Simulation summary

formula  symmetry  case  method  remark  work function [eV]  expt.
CSi₅  Imm2  (100) surface plane, 7.1 Å thin film  WC  -  4.82  -
CoNiB2  Pmc21  (010) surface, 3.9 Å film  GGA-PBE  -  5.20  -
CaEu  P-6m2  (11-20) surface, 7.8 Å film  GGA-PBE  -  2.63  -
LaRu2Si2  I4/mmm  (100) surface, 4.2 Å film  BLYP  -  3.82  -
TaNi2  -  (110) film, about 11 Å thick  r²SCAN  -  4.81  -
Bi₂Te₃  -  Si substitutional on Bi in a sheet, 25% Si doping  GGA-PBEsol  -  4.94  -
IrTe2  C2/m  (100) surface, 10.1 Å film  GGA-PBE  -  4.72  IrTe2 (P-3m1): work function 5.3 eV (single crystal, (001) face, 298 K, photoemission secondary-electron edge)
S₃SeTaW  -  nanosheet  GGA-PBEsol  doubtful  5.65  -
NaBi  -  (110) film, about 14 Å thick ({100} on the underlying cubic axes)  r²SCAN  -  3.02  -
Al  -  (11-20)-oriented film, thickness ~10 Å, W replacing the outermost Al atoms  RPBE  -  4.46  -
AuPtTi₂  P4/mmm  (110) surface plane, 8.0 Å thin film  WC  -  3.78  -
Ni  -  (0001) film, about 10 Å thick, with Cu for the outermost Ni  r²SCAN  -  4.98  -